Computed values

## CdO4Zn3 (space group R3m, rhombohedral)
GGA-PBE results
formation energy: -1.27 eV atom⁻¹

## MgN2Sn (space group R3m, rhombohedral), C_{N} defect (next to 3 Mg and 1 Sn), 1 in 14
GGA-PBEsol results
lattice constant a: 3.411 Å
c-axis lattice parameter: 16.93 Å
average distance from the dopant site to its 4 nearest neighbors: 2.141 Å
relative variation of the volume per atom: 1.063 %

## (100)-oriented Cd2SSe2Zn surface (space group I-4m2, tetragonal), 10.5 Å film
r²SCAN+D3(BJ) results
ionization potential (IP): 5.92 eV

## spinel CdCr2S4, neutral V_{S} defect, 28-atom cell
r²SCAN results
net spin magnetisation per cell: 24 Bohr magnetons
maximum local spin moment: 2.860 Bohr magnetons

## (11-20)-oriented CK2Sn2Te surface (space group P3m1, trigonal), 5.7 Å film
LDA results
workfunction: 1.89 eV

## 3R-GaSe, nanosheet, 3 layers
PET-OMat-S+D3(BJ) (machine-learned potential) results
cleaving energy: 0.32 J/m²

## CoNiSi4 (space group P4/mmm, tetragonal), Mn_{Co} defect, 1 in 4
GGA-PBEsol results
energy of substitution: 1.11 eV

## SiSn3 (space group P-4m2, tetragonal)
MS2 results
theoretical bandgap energy: 0.00 eV

## In2SeTe (space group R3m, rhombohedral), nanosheet, 1 layer
PBE0@PBE results
remark: doubtful
ionization potential (IP): 6.37 eV

## NbO5Ta (space group Immm, orthorhombic), Hf_{Nb} defect, 1 in 4
GGA-PBE results
lattice constant a: 3.883 Å
cell parameter along the b axis: 7.800 Å
c-axis lattice parameter: 13.24 Å
average distance from the dopant site to its 5 nearest neighbors: 2.054 Å
relative variation of the volume per atom: 1.566 %

## hcp Ni (space group P63/mmc), (10-10) surface, 8.6 Å film
GGA-PBE results
DOS within ~0.2 eV of E_F: 1.887 states/eV per atom
spin polarization P close to the Fermi level: -81.24 %
maximum local spin moment: 0.697 Bohr magnetons

## (110)-oriented Ni2TiW surface (space group P4/mmm, tetragonal), 3.7 Å film
r²SCAN+rVV10 results
DOS within ~0.2 eV of E_F: 1.085 states/eV per atom
maximum local spin moment: 0.000 Bohr magnetons

## FeMn (space group P4/mmm, tetragonal)
AM05 results
remark: doubtful: it includes the strain energy of another functional's geometry
formation energy: 0.00 eV atom⁻¹

## As2CoNi (space group P-3m1, trigonal)
GGA-PBEsol results
volume per atom: 13.8 A^3/atom

## Y3InPN3 (space group P4/mmm)
r²SCAN results
volume per atom: 16.5 A^3/atom

## C2N3Ta2W3 (space group P3m1, trigonal)
GGA-PBEsol results
DOS within ~0.4 eV of E_F: 0.175 states/eV per atom

## (11-20)-oriented MoN2W surface (space group P3m1, trigonal), 7.4 Å film
GGA-PBE results
γ_surf: 1.25 J/m²

## α-OSn (space group P4/nmm, tetragonal), nanosheet, 1 layer
PBE+D3(BJ) results
theoretical bandgap energy: 3.03 eV
lab value: OSn (P4/nmm): optical gap 4.2 eV (nanostructure, 1 layer, electron energy-loss onset)

## Hf3N6TaW2 (space group P-6, hexagonal)
GGA-PBE results
volume per atom: 11.7 A^3/atom

## (11-20)-oriented CaF2HfO2 surface (space group R3m, rhombohedral), 7.4 Å film
SevenNet-0+D3(BJ) (machine-learned potential) results
γ_surf: 0.94 J/m²

## Nb4Ta3W (space group Pmmm, orthorhombic)
PET-OMat-S (machine-learned potential) results
bulk modulus B: 186 GPa

## Mo3Se8Ta, nanosheet
r²SCAN+SOC results
workfunction: 5.45 eV

## wurtzite GaSb (space group P63mc, hexagonal)
HSE results
theoretical bandgap energy: 0.74 eV
lab value: GaSb (P63mc): band gap 0.84 eV (nanostructure, monochromated valence EELS onset)

## CdO4SnZn (space group Pmc21, orthorhombic)
PBE+D3(BJ) results
remark: doubtful: it relaxed to a cell whose proportions differ from the given one's by over 8%
theoretical bandgap energy: 0.73 eV